Simulation summary

altaite (lead(II) telluride)
functional: SevenNet-0 (machine-learned potential)
volume per atom: 35.4 Å^3/atom
observed: volume = 29.18 Å³/atom (diffraction)

MgScCu (I4mm)
functional: HSE
Θ_D (elastic): 389.4 K

BaNi3Ag2 (P6/mmm), on the lattice of BaPt3Ag2
functional: HSE
remark: without LO-TO splitting
ω_max(Γ): 174 cm-1

Sr2ScTaO6 (R-3)
functional: N12
calculated energy band gap: 3.45 eV

HgZn2SeTe2 (Imm2), -0.5% uniaxial strain along [010]
functional: r²SCAN
volume per atom: 28.7 Å^3/atom

Ti2CAs (R3m)
functional: PET-MAD-S 1.6 (machine-learned potential)
heat of formation: -1.03 eV atom⁻¹

VSn3 (I4/mmm)
functional: AM05
total magnetic moment per atom: 0.74 Bohr magnetons per atom

In3Al2P5 (R3m)
functional: HSE
heat of formation: -0.47 eV atom⁻¹

Heusler Co2MnSb (Fm-3m)
functional: WC
total magnetic moment per atom: 1.49 Bohr magnetons per atom

Sr2Cu2TiSe5 (C2/m)
functional: GGA-PBEsol
volume per atom: 21.9 Å^3/atom

Pb4AsSbBr2 (P2/m)
functional: optB86b-vdW
calculated energy band gap: 0.00 eV

TiAl2 (Pmmn)
functional: GGA-PBEsol
EPC constant λ: 0.652
electronic mean free path at T = 300 K: 4.971 nm